Computed values

We ran GGA-PBE on WCs₄TeO₆ (P3, no. 143) and found that its hole effective mass (harmonic mean over directions) is 1.811 m_0.
When hexagonal BaTiS3 (P63/mmc) (-0.5% uniaxial strain along [1-100]) is calculated with GGA-PBE, the average strain perpendicular to the loading direction is 0.123 %.
When Sn₂O (P3̄m1, no. 164) is calculated with GGA-PBE, the DOS near EF (about ±0.2 eV) is 0.456 states/eV per atom, the mean Fermi speed is 8.849 10⁵ m/s, the ħω_p (directional average) is 7.484 eV, the ωp (basal plane) is 8.143 eV, the intraband plasma frequency ωp (E ∥ c) is 5.951 eV and the ρ × λ (directional average) is 8.945 10⁻¹⁶ Ω m².
When rock salt HfC is calculated with r²SCAN, the electronic density of states at the Fermi level N(EF) is 0.122 states/eV per atom.
When ordered AlP₀.₅As₀.₅ (P3m1, no. 156) is calculated with PBE+D3, the cell volume per atom is 22 Å^3/atom.
When Rb₄HCl₃ (P4/mmm, no. 123) is calculated with PBEsol+D3 (remark: without LO-TO splitting), the highest Γ-point phonon frequency is 541 cm-1.
When Ti₃SSe₅ (P3m1, no. 156) is calculated with rev-vdW-DF2 (remark: doubtful: it includes the strain energy of another functional's geometry), the heat of formation is -1.2 eV/atom.
We ran GGA-PBE on ZnSr₂N₂ (I4/mmm, no. 139) and found that its minimum optical phonon frequency ω_min at the Γ point (imaginary modes negative) is 109.5 cm-1.
When MgNaAs (P4/nmm, no. 129) ((001) plane strained biaxially by -0.75%) is calculated with r2SCAN+rVV10, the cell volume per atom is 22 Å^3/atom. Measurements on unstrained MgNaAs (P4/nmm) find a volume of 23.18 Å³/atom (diffraction).
When rutile VO₂ is calculated with PET-OMat-S (machine-learned potential) (remark: doubtful: it relaxed to a cell whose proportions differ from the given one's by over 8%), the bulk modulus K is 224 GPa. As measured, VO2 (monoclinic M1, P21/c) has a bulk modulus of 194 GPa (single crystal, 300 K, single-crystal XRD equation of state).
When CO₂ (Fm3̄m, no. 225) is calculated with PW91, the cell volume per atom is 8 Å^3/atom. Measurements on CO2 (Pa-3) find a volume of 14.82 Å³/atom (150 K, diffraction).
When LiHg3Ga3Bi (P4mm) is calculated with r2SCAN+rVV10, the calculated bandgap energy is 0.0 eV.
We ran GGA-PBE on Ta2VSi6 (C222) and found that its lattice constant a is 4.717 Å, its unit-cell parameter b is 8.276 Å, its c lattice constant is 6.531 Å, its calculated density is 7.573 g cm⁻³ and its mean NN distance is 2.537 Å.
When ordered Ge₀.₇₅Sn₀.₂₅ (P2₁/m, no. 11) is calculated with optB88-vdW, the DOS near EF (about ±0.2 eV) is 0.133 states/eV per atom.
When a sheet of As (+3% uniaxial strain in its plane, at right angles to a shortest lattice vector) is calculated with HSE, the calculated smallest valence-to-conduction band gap at the same k-point is 1.047 eV.
We ran GGA-PBE on PbLiP (P4₂/mmc, no. 131) and found that its minimum optical phonon frequency ω_min at the Γ point (imaginary modes negative) is -104.1 cm-1.